Computed values

rock-salt SrO (space group Fm-3m) / PBE0 / volume: 17.1 Å³ per atom; vs measured: volume = 14.99 Å³/atom (diffraction)
orthorhombic K3SbS4 / DFT-LDA (remark: the highest polar mode's) / TO phonon at Γ: 368 cm⁻¹
NaScSe2O6 (space group Pnma) / revPBE / computed band gap: 3.93 eV; vs measured: optical gap = 5.5 eV (298 K, UV-vis diffuse reflectance)
defect chalcopyrite In2ZnTe4 / B3LYP / lattice constant a: 6.357 Å / lattice constant c: 12.782 Å; vs measured: a = 6.122, c = 12.24 Å (defect chalcopyrite, 298 K)
Cr2CdS4 thiospinel / r2SCAN meta-GGA / magnetic moment: 0.86 μB per atom; vs measured: saturation moment per atom = 0.86 μB (spinel)
PbCsI2Br (space group Pnma) / revPBE+D3 / volume: 45.5 Å³ per atom; vs measured: PbCsI2Br (P21/m): volume = 48.16 Å³/atom (295 K, diffraction)
matlockite-type BaClF (space group P4/nmm) / DFT-LDA / longitudinal speed of sound: 4.19 km/s / transverse speed of sound: 2.15 km/s / Debye temperature: 257 K
TaCl4 (space group C2/m) / rVV10 / volume: 24.4 Å³ per atom; vs measured: volume = 24.57 Å³/atom (diffraction)
L10 PtMn / vdW-DF-cx / formation energy: -0.46 eV per atom
Nb2CAs MAX phase (space group P6_3/mmc) / vdW-DF-cx / lattice constant a: 3.311 Å / lattice constant c: 11.902 Å; vs measured: a = 3.31, c = 11.9 Å (MAX phase)
alpha-CoI2 (space group P-3m1) / MS2 / formation energy: -0.21 eV per atom; vs measured: formation enthalpy = -21 kcal/mol (CdI2 type, 298 K)
NaClO3 (space group P2_13) / vdW-DF2 / volume: 14.6 Å³ per atom; vs measured: volume = 14.12 Å³/atom (diffraction)
akimotoite (MgSiO3) / GGA-PBE / bulk modulus: 188 GPa; vs measured: bulk modulus = 210 GPa (ilmenite)
TmPO4 (space group I4_1/amd) / HSE06+D3 / isotropic shear modulus: 76.9 GPa / isotropic Young's modulus: 200 GPa / isotropic Poisson's ratio: 0.302 / elastic constant C11: 322 GPa / elastic constant C12: 34.4 GPa / elastic constant C13: 108 GPa; vs measured: Young's modulus = 162 GPa (polycrystal, 98% dense), Poisson's ratio = 0.303 (polycrystal, 98% dense)
γ-Ge3N4 / AM05 / bulk modulus: 233 GPa; vs measured: bulk modulus = 254 GPa (room-temperature compression curve)
GaHfNi2 (space group Fm-3m) / BLYP / volume: 14.7 Å³ per atom; vs measured: volume = 13.81 Å³/atom (diffraction)